trigonal MoPt<sub>2</sub>Se<sub>4</sub>Te<sub>2</sub> [P-3m1]; mTASK; density of states within about 0.2 eV of the Fermi level: 0.270 states/eV per atom; spin polarisation near the Fermi level: 56.00 %; largest spin moment on one atom: 2.601 μB
Rb2Li2TeSe [Imma], +2% uniaxial strain along [001]; DFT-r2SCAN (remark: without LO-TO splitting); highest zone-center phonon frequency: 338 cm-1
rhombohedral BaTiO<sub>3</sub>, P = 5 GPa; rigid-ion Morse (force field) (remark: doubtful); volume: 12.5 Å³/atom; vs experiment: BaTiO3 (R3m) at ambient pressure: volume = 12.84 Å³/atom (diffraction)
monoclinic niobium tungsten ruthenium carbide (NbWRuC<sub>3</sub>) [Cm]; DFT-HSE06; calculated band gap: 0.00 eV